{"formula": "Sr₂MgPbS₄", "sg": "P2/m", "xc": "r2SCAN", "lowest optical phonon at the zone centre (negative if imaginary) [cm⁻¹]": 63.66, "mean electronic relative permittivity": 5.640, "long-wavelength refractive index (mean over directions)": 2.375}
{"formula": "LaCuAl", "sg": "P-62m", "xc": "PBEsol", "lowest optical phonon at the zone centre (negative if imaginary) [cm⁻¹]": 78.64, "resistivity from phonons at 300 K (in the basal plane) [μΩ cm]": 148.7, "resistivity from phonons at 300 K (along c) [μΩ cm]": 54.80, "electron-phonon coupling constant λ": 0.565, "electrons' mean free path at 300 K [nm]": 3.327}
{"formula": "CuGa₂AsS₂", "sg": "I-4m2", "xc": "PET-MAD-S 1.6 (machine-learned potential)", "highest zone-centre vibration of the computed cell [cm⁻¹]": 334.0}
{"formula": "Sn₂Cd₂ZnTe₅", "sg": "R3m", "xc": "PBEsol", "formation energy [eV per atom]": -0.18}
{"formula": "TiN", "sg": "Pm-3m", "xc": "r2SCAN", "remark": "doubtful: two programs disagree under PBEsol", "magnetic moment [μB per atom]": 0.14}
{"formula": "Mg₅CdHfO₈", "sg": "Immm", "xc": "r2SCAN", "highest zone-centre vibration of the computed cell [cm⁻¹]": 672.2, "energy of mixing from Mg6HfO8 and Cd6HfO8 in the Fm-3m structure [meV/atom]": 33.10}
{"formula": "Sr₂Pd₃Ge", "sg": "R-3m", "xc": "PBEsol", "elastic constant C33 [GPa]": 151.4, "elastic constant C44 [GPa]": 13.92, "Poisson's ratio (Hill average)": 0.357, "longitudinal speed of sound in a polycrystal [km/s]": 3.976, "transverse speed of sound in a polycrystal [km/s]": 1.877, "elastic Debye temperature [K]": 232.9}
{"formula": "4H-ZnS", "case": "+1% [0001] uniaxial strain, lateral dimensions fixed", "experiment": "unstrained ZnS (4H, P63mc): band gap 3.85 eV", "xc": "DD-r2SCANH", "remark": "doubtful: the result may owe much to the strain of another method's geometry", "computed band gap [eV]": 3.67}
{"formula": "TaSn₂", "sg": "I4/mcm", "xc": "r2SCAN-L", "formation energy [eV per atom]": 0.06}
{"formula": "Mg₃CdRh₄Ge₂", "sg": "Cm", "xc": "r2SCAN", "volume [Å³ per atom]": 17.0}
{"formula": "YAg₂GaSi", "sg": "Cmcm", "xc": "HSEsol", "volume [Å³ per atom]": 18.5}
{"formula": "Sr₃Se₂Te", "sg": "P-3m1", "xc": "HSE06", "computed band gap [eV]": 2.47}
{"formula": "Al₃GaP₂Sb₂", "sg": "Pm", "xc": "PET-MAD-S 1.6 (machine-learned potential)", "bulk modulus [GPa]": 65}
{"formula": "Mg₄CdO₅", "sg": "I4/m", "xc": "PBEsol", "electron effective mass [electron masses]": 0.30}
{"formula": "MoPt3", "sg": "Pmmm", "xc": "EAM (force field)", "remark": "without LO-TO splitting", "highest zone-center phonon [cm⁻¹]": 180}
{"formula": "chalcopyrite ZnGeP2", "sg": "I-42d", "experiment": "highest zone-centre phonon 399 cm⁻¹ (optical phonon spectroscopy)", "xc": "HSEsol+SOC", "remark": "without LO-TO splitting", "highest zone-center phonon [cm⁻¹]": 410}
{"formula": "BaPtAs₂O₈", "sg": "C2/m", "xc": "r2SCAN+D3(BJ)-ATM", "remark": "doubtful", "electron effective mass [electron masses]": 1.45}
{"formula": "ilmenite-type CoMnO₃", "xc": "optPBE-vdW", "formation energy [eV per atom]": -1.59}
{"formula": "Mg₄PdCu", "sg": "I422", "xc": "PBEsol", "remark": "without LO-TO splitting", "highest zone-center phonon [cm⁻¹]": 270}
{"formula": "Hg2Mg2Se3Te", "sg": "P-4m2", "case": "-0.8% biaxial strain in the (100) plane", "xc": "HSE06", "lowest optical phonon at the zone centre (negative if imaginary) [cm⁻¹]": 18.27}
{"formula": "Ti₂WPd", "sg": "P4/mmm", "xc": "HSE06", "remark": "without LO-TO splitting", "highest zone-center phonon [cm⁻¹]": 307}
{"formula": "LaScIn₂N₄", "sg": "C2/m", "xc": "r2SCAN", "mean distance from the La site to its 6 nearest neighbours [Å]": 2.505}
{"formula": "Tl₂Ga₂AlAs₅", "sg": "I-4m2", "xc": "r2SCAN+SOC", "volume [Å³ per atom]": 25.5}
{"formula": "V₂PdC", "sg": "R3m", "xc": "PBEsol", "formation energy [eV per atom]": -0.49}
{"formula": "RbHI₂", "sg": "I4/mcm", "case": "fixed CsHI₂ cell", "xc": "HSE06", "lowest optical phonon at the zone centre (negative if imaginary) [cm⁻¹]": 16.23}
{"formula": "Lu2AuO2", "sg": "I4/mmm", "xc": "r2SCAN", "density [g/cm³]": 11.61, "mean distance to the nearest neighbour [Å]": 2.388, "lattice constant a [Å]": 3.783, "lattice constant c [Å]": 11.57, "mean distance from the Lu site to its 4 nearest neighbours [Å]": 2.177}
{"formula": "Zn₂Sn₂P₃As", "sg": "C2", "xc": "HSE06", "remark": "doubtful: it includes the strain energy of another functional's geometry", "formation energy [eV per atom]": -0.25}
{"formula": "tetragonal YOF", "case": "shear strain of +3% between the [110] and [001] directions", "xc": "r2SCAN", "remark": "doubtful: the differences between the cells may be largely numerical noise or rounding", "static dielectric constant": 13.6}
{"formula": "SrPt₂ZnCd", "sg": "I-4m2", "case": "fixed SrPt₂ZnIn cell", "xc": "r2SCAN", "resistivity from phonons at 300 K (in the basal plane) [μΩ cm]": 17.03, "resistivity from phonons at 300 K (along c) [μΩ cm]": 9.960, "electron-phonon coupling constant λ": 0.299, "electrons' mean free path at 300 K [nm]": 12.20}
{"formula": "YGe2", "sg": "I4/mmm", "xc": "LDA", "density of states within about 0.2 eV of the Fermi level [states/eV per atom]": 0.377, "mean Fermi velocity [10⁵ m/s]": 7.246}
{"formula": "SiGeCl4", "sg": "Pmn21", "case": "+2% biaxial strain in the (100) plane", "xc": "HSE06+D3", "remark": "without LO-TO splitting", "highest zone-center phonon [cm⁻¹]": 612}
{"formula": "Cd₂ZnSeTeS", "sg": "Cc", "xc": "HISS", "volume [Å³ per atom]": 27.1}